## B2 C1 Pr1 Rh2 (I4/mmm)
r2SCAN+rVV10 results
mean atomic volume: 12.7 A^3/atom

## MgMn2F6 (C2/m)
r²SCAN results
mean atomic volume: 12.3 A^3/atom

## Na2PdI4 (P4/m)
r2SCAN+rVV10 results
mean atomic volume: 36.0 A^3/atom

## TlSrI3 (Cmcm)
HSEsol results
mean atomic volume: 41.6 A^3/atom

## Os1 P1 Zr1 (Pnma)
r²SCAN results
mean atomic volume: 15.4 A^3/atom

## WMoO5Cl2 (P-1)
r2SCAN+rVV10 results
mean atomic volume: 17.3 A^3/atom

## cotunnite-type SrH2
PBE results
mean atomic volume: 14.9 A^3/atom
expt.: volume 14.93 Å³/atom (293 K, diffraction)

## Mg1 Ni2 O3 (I4/mmm)
r²SCAN results
mean atomic volume: 9.1 A^3/atom

## Al1 Be1 Cu1 Se3 (C222), spin-paired calculation
HSE06 results
mean atomic volume: 20.2 A^3/atom

## As1 Cl1 Fe2 O4 (I4_1/a)
r2SCAN+U results
mean atomic volume: 14.4 A^3/atom

## Ba1 K2 O2 (I-42d)
r²SCAN results
mean atomic volume: 24.4 A^3/atom

## S4 Se2 Sr3 Zr3 (P-62m)
HSEsol results
mean atomic volume: 21.4 A^3/atom

## Li3CoFeO5 (P21)
r2SCAN+U results
mean atomic volume: 10.8 A^3/atom

## Eu1 Mg1 O4 Si1 (I-4)
r²SCAN results
mean atomic volume: 13.7 A^3/atom

## Os1 Si1 Ta1 (P-62m)
r²SCAN results
mean atomic volume: 14.8 A^3/atom

## Li2NiO3 (Immm)
r²SCAN results
mean atomic volume: 7.8 A^3/atom